Computed values

## Hf2PtS3Se3, neutral S vacancy (site 2 of 3) in a sheet, 27-atom cell
TM results
conduction band minimum below the vacuum level: 5.37 eV

## Ca2NCl (No. 194)
r2SCAN+D3(BJ) results
calculated energy band gap: 2.87 eV

## Hf3CrAl2C2 (P3m1), neutral N interstitial, 32-atom cell
optB88-vdW results
density of states N(E) averaged over approximately EF ± 0.4 eV: 0.438 states/eV per atom
degree of spin polarisation around EF: 13.22 %
total spin magnetic moment of the cell: 4.809 μB
largest atomic spin magnetic moment: 1.506 μB

## InGa5P6 (No. 25), neutral Va_P (site 1 of 4), 24-atom cell, μi = μi(pure element)
GGA-PBEsol results
remark: doubtful
formation energy E_f: 3.40 eV

## KAuBr3 (No. 12)
r²SCAN results
minimum atomic pair distance r_min: 2.430 Å

## Ir2Rh (P4/mmm)
HSE06 results
remark: doubtful: it includes the strain energy of another functional's geometry
E_form: -0.01 eV atom⁻¹

## Ba2LaTaO6 (No. 148), Pb_Ta, 1 out of 4
r2SCAN+rVV10 results
total spin magnetic moment of the cell: 1 μB
largest atomic spin magnetic moment: 0.146 μB

## ZrTaC2 (No. 156), Pb_Ta (site 2 of 3), 1 out of 9
BLYP results
density of states N(E) averaged over approximately EF ± 0.4 eV: 0.286 states/eV per atom

## NbMoW2 (No. 44)
HSE06 results
E_form: -0.06 eV atom⁻¹

## Ca3PdAl3Ge2 (No. 189)
r²SCAN results
calculated energy band gap: 0.00 eV

## La4PSe2S (No. 139)
HSE12s results
density of states N(E) averaged over approximately EF ± 0.4 eV: 0.381 states/eV per atom
ΔE_mix vs. I4/mmm La4PSe3 and I4/mmm La4PS3: 12.96 meV atom⁻¹

## Mg26SnTe27 (No. 216)
HSE06 results
a: 19.47 Å

## Cu2ZnSnSe4 (I-42m), Ir substituting for Sn, 1 in 4
HSE06 results
calculated widest gap in the density of states around EF: 0.518 eV
calculated HOMO-LUMO gap: 0.000 eV
observed: undoped Cu2ZnSnSe4 (tetragonal (kesterite or stannite), I-4): band gap = 0.95 eV (300 K, spectroscopic ellipsometry)

## GeSSe (Pmm2), sheet, 3 layers
LDA results
calculated energy band gap: 0.00 eV

## FrZnAs (No. 194), neutral As_Zn, 24-site supercell
HSE06 results
remark: doubtful: the moment doesn't fit the electron count, so bands are partly filled on this k-mesh
calculated HOMO-LUMO gap: 0.000 eV
total spin magnetic moment of the cell: 0.500 μB
largest atomic spin magnetic moment: 0.060 μB

## Ti3Rh6SnGe2 (No. 71)
r²SCAN results
transverse sound velocity vt of the polycrystalline aggregate: 2.787 km/s
θD^el: 381.6 K

## BaCaSn2O6 (No. 31), neutral Va_O (site 1 of 4), 40-atom cell, μi = μi(pure element)
MACE-MPA-0+D3(BJ) (machine-learned potential) results
formation energy E_f: 4.04 eV

## MnRuCoSi (110) (No. 216), slab thickness = 6.1 Å
GGA-PBEsol results
magnetic moment per atom: 0.89 Bohr magnetons per atom

## CsYMnBr6 (P312), (11-20) surface, 7.0 Å film
HISS results
largest atomic spin magnetic moment: 4.592 μB

## MgPtPd4 (Cmmm)
GGA-PBEsol results
density of states N(E) averaged over approximately EF ± 0.2 eV: 1.013 states/eV per atom

## Ga4AlAsSb4 (No. 160), Ge_Ga (site 4 of 4), 25% Ge doping
r²SCAN results
density of states N(E) averaged over approximately EF ± 0.4 eV: 0.203 states/eV per atom

## CuAg3Si2Se6 (P1)
PET-OMat-S (machine-learned potential) results
volume per atom: 24.4 Å^3/atom

## SnGe5 (P21/m), (010) surface, 4.1 Å film, hydrogen-capped
vdW-DF-cx results
conduction band minimum below the vacuum level: 3.01 eV

## Mo2V2S3Se5 (No. 6), Ta_V (site 2 of 2), 1 out of 4
HSE06+D3(BJ) results
remark: doubtful: it includes the strain energy of another functional's geometry
substitution energy: -0.50 eV